{"formula": "Sc3B4N7", "sg": "Cm, #8", "case": "P = 2 GPa", "xc": "r2SCAN+rVV10", "hole effective mass m_h* harmonically averaged over directions [m_0]": 0.978}
{"formula": "RuCo3Si4", "sg": "R3, #146", "xc": "PET-OMat-S (machine-learned potential)", "formation energy from the elements [eV atom⁻¹]": -0.60}
{"formula": "SnGeTi2O8", "sg": "Pmmm, #47", "case": "+1.6% [001] uniaxial strain", "xc": "DFT (PBEsol)", "distance from Ge to its farthest first-shell neighbor [angstrom]": 1.982, "strain averaged over the two transverse directions [%]": -0.151}
{"formula": "PbTiO3", "sg": "R3m", "xc": "GW (G0W0 from PBE)", "theoretical band-gap energy [eV]": 3.66}
{"formula": "L12 Pd3Fe", "case": "under biaxial strain of +2.4% in the (001) plane", "xc": "DFT (r2SCAN)", "net magnetization [Bohr magnetons per atom]": 1.11, "measured": "unstrained Pd3Fe (Pm-3m): net moment = 1.1 μB/atom (reduced to 0 K, by magnetic induction measurements)"}
{"formula": "HfTi2V2N5", "sg": "R3m", "case": "-1.6% biaxial strain in the (0001) plane", "xc": "SevenNet-l3i5 (machine-learned potential)", "strain energy [meV/atom]": 6.862, "average in-plane stress (σ_xx + σ_yy)/2 (tensile > 0) [GPa]": -6.946}
{"formula": "BiSbSe2Te", "case": "2D sheet", "xc": "MACE-MPA-0 (machine-learned potential)", "wavenumber of the lowest-lying optical phonon at the Brillouin zone centre (negative if imaginary) [1/cm]": 43.68}
{"formula": "HZO (HfZrO4)", "sg": "P21/m, #11", "xc": "HSE06@PBE", "theoretical band-gap energy [eV]": 6.28}